* Na₂PtSe₂ (Cmc2₁): evGW@r2SCAN calculated band-gap energy 2.36 eV
* C₅PbSi₄ (I4̄m2): r2SCAN0 calculated band-gap energy 2.59 eV
* TaCr2 (Fd-3m), -2% uniaxial strain along [111]: MN12-SX calculated band-gap energy 0.00 eV
* HRbS (I4mm): DFT-r2SCAN calculated band-gap energy 3.31 eV
* TiSiO4 (Cmmm): DD-RSH-CAM calculated band-gap energy 3.70 eV
* ordered Sc₀.₅Ga₀.₅N (R3m): DFT-HSE06 calculated band-gap energy 3.32 eV
* SeSnTe (P1): DFT-HSE06 calculated band-gap energy 0.00 eV
* Co4Ni (I4/m): DFT (LDA) calculated band-gap energy 0.00 eV
* RbScSe₂ (R3̄m): GW (G0W0 from PBEsol) calculated band-gap energy 2.78 eV
* CuInSiTe3Se (P1): DFT-r2SCAN calculated band-gap energy 1.17 eV
* CaIO₆Rh (P312), constrained to the BaRhO₆I lattice: DD-RSH-CAM calculated band-gap energy 4.31 eV
* Br₆SrTh (R3̄), under biaxial strain of +2% in the (0001) plane, other dimensions fixed: optB88-vdW calculated band-gap energy 3.90 eV
* FeSi-type CoSi: PBEsol0 calculated band-gap energy 0.39 eV
* In₂N₄ScY (R3̄m): GW (G0W0 from r2SCAN) calculated band-gap energy 2.87 eV
* Hg₃PbSe₃Te (Cm), constrained to the CdHg₃TeSe₃ lattice: r2SCANh calculated band-gap energy 1.50 eV
* MnMo₂Ta (Immm): HISS calculated band-gap energy 0.00 eV
* delafossite CoO₂Pd, +1.2% (0001) biaxial strain: DFT-PBEsol calculated band-gap energy 0.00 eV [lab value: unstrained CoO2Pd (R-3m): band gap 0 eV (a metal, no gap)]
* CaF₂ (Fm3̄m), input symmetry Immm: DFT-HSE06 calculated band-gap energy 9.34 eV [lab value: band gap 12.0 eV]
* Cs₂F₆GaRb (C2/m): DFT-HSE06 calculated band-gap energy 8.55 eV
* Cd₂HgMg₂SeTe₄ (Cm): B3PW91 calculated band-gap energy 1.87 eV
* NaCl-type CdS: DD-RSH-CAM calculated band-gap energy 1.55 eV [lab value: CdS (P63mc): band gap 2.45 eV (298 K)]
* ordered AlP₀.₇₅As₀.₂₅ (Amm2), -3% (010) biaxial strain: DFT-HSE06 calculated band-gap energy 1.63 eV
* AlP (P42/mnm): DFT-PBEsol calculated band-gap energy 1.67 eV [lab value: AlP (zincblende, F-43m): band gap 2.4 eV (indirect)]
* Ge₅Pb (P4̄m2): SOGGA calculated band-gap energy 0.00 eV
* ordered PdSe₁.₇₅S₀.₂₅ (P3m1): r2SCAN+rVV10 calculated band-gap energy 0.00 eV
* In2S3 (C2/m), on the lattice of Sn2S3: TM calculated band-gap energy 0.84 eV [lab value: unstrained In2S3 (β, I41/amd): band gap 2.0 eV (direct)]
* K2CsSbO4 (I-4): r2SCAN+D3(BJ) calculated band-gap energy 3.29 eV
* AgGaSrZn (R3m): BEEF-vdW calculated band-gap energy 0.00 eV
* Mg₂O₃Zn (I4/mmm), uniaxial strain ε = +1.2% along [110]: PBEsol+D3(BJ) calculated band-gap energy 2.38 eV
* Cd4ZnSSe4 (R3m): PBE0 calculated band-gap energy 2.23 eV
* S₂SeTeW₂ (P1): MN12-L calculated band-gap energy 0.93 eV
* BaF₆Sn (R3̄m), constrained to the BaIrF₆ lattice: revTPSS calculated band-gap energy 5.60 eV